1. WMoSe4 (Pmmn), sheet, 1 layer: LDA ionization energy 5.46 eV
2. alpha-GeSe (Pnma), sheet, 3 layers: HSE03 ionization energy 4.75 eV; vs experiment: GeSe (orthorhombic (GeS-type, Pnma)): ionisation energy 5.47 eV (photoemission)